Computed values

Crystal & Symmetry & Case & observed & Method & Result \\
\hline
trigonal LiP2SbSe6 & P-31c, #163 & - & - & G0W0@r²SCAN (with r²SCAN's spin-orbit coupling added) & calculated G0W0+SOC direct band gap 2.33 eV; calculated ΔEg (direct minus fundamental, SOC-corrected G0W0) 0.18 eV \\
orthorhombic PtS2Tl2 & Cmc21, #36 & - & - & r²SCAN+rVV10 & V/N 24.4 Å³ per atom \\
wolframite-type MgO4W & - & - & - & the Bethe-Salpeter equation (on r²SCAN's bands) & total oscillator strength of the first bright excitonic transition 1.34 per nm³; singlet–triplet exchange splitting of the lowest exciton 280.8 meV; first bright exciton's oscillator strength in its most strongly absorbed polarisation 4.0 per nm³; Bethe-Salpeter binding energy Eb of the first singlet exciton 1.190 eV; energy of the first bright exciton relative to the lowest singlet exciton 136 meV; energy spacing from the lowest singlet exciton (S1) to the first nondark one 136 meV \\
orthorhombic Ba2Hg2Zn & Immm, #71 & - & - & r²SCAN+rVV10, for the best-conducting or the mean polarisation & lowest plasmon excitation energy (polarization-averaged or polarized along the best-conducting direction) 6.85 eV \\
rhombohedral FeF3 & R-3c & - & density = 3.52 g/cm³ (D0_12) & r²SCAN+U & density ρ 3.65 g cm⁻³; E_compound − E_competing phases -275 meV per atom \\
hexagonal LaPtSi & P-6m2, #187 & - & - & r²SCAN & V/N 22.4 Å³ per atom \\
WC-type CTa & - & - & - & r²SCAN & maximum local moment m_max 0.26 μ_B; spontaneous magnetization 0.33 T; magnitude of the spin polarisation of the Fermi-level density of states 10 %; energy of the lowest non-ferromagnetic order relative to the ferromagnetic state 31.7 meV per magnetic atom \\
BN & Immm & - & BN (F-43m): volume = 5.91 Å³/atom (diffraction) & r²SCAN+rVV10 & V/N 6.9 Å³ per atom \\
hexagonal Pb3Pd2 & P63/mmc, #194 & - & - & r²SCAN & width of the photon-energy interval showing hyperbolic behaviour 0.00 eV; CIELAB chroma 6; CIE 1976 lightness (L*) 89; color coordinate a* 0.00; yellowness (b*) 6; lowest of the three principal plasma energies 4.99 eV \\
NiSnTe & F-43m & wavelength: 633, thickness: 10 & - & PBEsol & CIELAB chroma 2; solar absorption efficiency of a flat surface 36 %; daylight transmittance at a film thickness of 10 nm 14 %; width of the photon-energy interval showing hyperbolic behaviour 0.00 eV; reflectance difference between polarizations at 633 nm 0 points; ⟨σ_abs⟩/V over the 400–700 nm band for a small sphere in H₂O 10.5 μm² per μm³ \\
orthorhombic B3MoV & Cmcm, #63 & - & - & r²SCAN, from the optical spectrum & Drude plasma energy ħω_p 5.18 eV \\
orthorhombic GeI4Tl2 & P21212, #18 & - & - & r²SCAN & total magnetic moment per atom 0.00 μB per atom \\
rhombohedral AsBiSe2Te & R3m, #160 & - & - & r²SCAN+rVV10 & E_f -0.16 eV per atom \\
rhombohedral Ac4Bi3Pb & R-3m, #166 & - & - & r²SCAN+rVV10 & density ρ 8.95 g cm⁻³; cohesive energy of the solid 4.37 eV per atom; DOS(EF) 0.351 per eV per atom \\
orthorhombic MgNb2O6 & Pbcn, #60 & gap: HSE06, wavelength: 589, thickness: 500 & - & r²SCAN+rVV10 with independent particles and HSE06's gap, where absorption reaches 1 per μm & photon energy at which the absorption coefficient reaches 1 μm⁻¹ 5.29 eV \\
tetragonal Cl4INa & I4/mcm, #140 & - & - & r²SCAN+rVV10 & static relative permittivity 11.2 \\